DFT results

Within DFT (r2SCAN), AlB2-type hafnium diboride [P6/mmm] is found to have an average volume per atom of 10 Å^3/atom. In the lab, it shows a volume of 9.90 Å³/atom (diffraction).

Within DFT (PBEsol), the magnesium cadmium telluride MgCd3Te4 [Cm] is found to have an average volume per atom of 34 Å^3/atom.

NaCl-type scandium monosulfide was studied in DFT (PBE), where its average volume per atom equals 18 Å^3/atom. Experimentally, ScS (Fm-3m) has a volume of 17.23 Å³/atom (diffraction).

Within MACE-MPA-0 (machine-learned potential), BaCO3 [R3m] (+1.5% uniaxial strain along [0001]) is found to have an average volume per atom of 16 Å^3/atom. In experiments on unstrained BaCO3 (Pnma), the volume is 15.22 Å³/atom (diffraction).

B1 lithium fluoride was studied in PBE+D3(BJ), where its average volume per atom equals 8 Å^3/atom. Experimentally, LiF (Fm-3m) has a volume of 8.17 Å³/atom (diffraction).

c-boron nitride (20 GPa) was studied in DFT (PBEsol), where its average volume per atom equals 6 Å^3/atom. As measured, BN (F-43m) at ambient pressure has a volume of 5.91 Å³/atom (diffraction).

Within DFT (PBE), rock-salt CaS [Fm-3m] is found to have an average volume per atom of 23 Å^3/atom. Measurements on CaS (Fm-3m) find a volume of 23.03 Å³/atom (diffraction).

ZrTaC2 [P4/mmm] (1 + 1 superlattice) was studied in MACE-MPA-0 (machine-learned potential), where its average volume per atom equals 12 Å^3/atom.

SnSi3 [P3m1] was studied in PET-OMat-S (machine-learned potential), where its average volume per atom equals 24 Å^3/atom.

the gallium aluminum nitride GaAlN2 [P4/mmm] was studied in DFT (PBEsol), where its average volume per atom equals 9 Å^3/atom.

ScAgSe2 [P-3m1] (+0.75% biaxial strain in the (0001) plane) was studied in AM05, where its average volume per atom equals 21 Å^3/atom.

Within PET-OMat-S+D3(BJ) (machine-learned potential), LiBGeSe4 [I-4] is found to have an average volume per atom of 22 Å^3/atom.

Within EDIP (force field), hexagonal diamond silicon [P63/mmc] (2 GPa) is found to have an average volume per atom of 20 Å^3/atom. Experiment gives Si (Fd-3m) at ambient pressure a volume of 20.02 Å³/atom (300 K, diffraction).

Within DFT (r2SCAN), vacancy-ordered double perovskite cesium hafnium iodide is found to have an average volume per atom of 46 Å^3/atom. Experiment gives it a volume of 43.46 Å³/atom (diffraction).

Within DFT (r2SCAN), β-lithium aluminide [Fd-3m] is found to have an average volume per atom of 16 Å^3/atom.

Within WC, the cesium platinum carbide Cs2PtC2 [P-3m1] is found to have an average volume per atom of 28 Å^3/atom. Experimentally, Cs2PtC2 (P-3m1) has a volume of 28.71 Å³/atom (diffraction).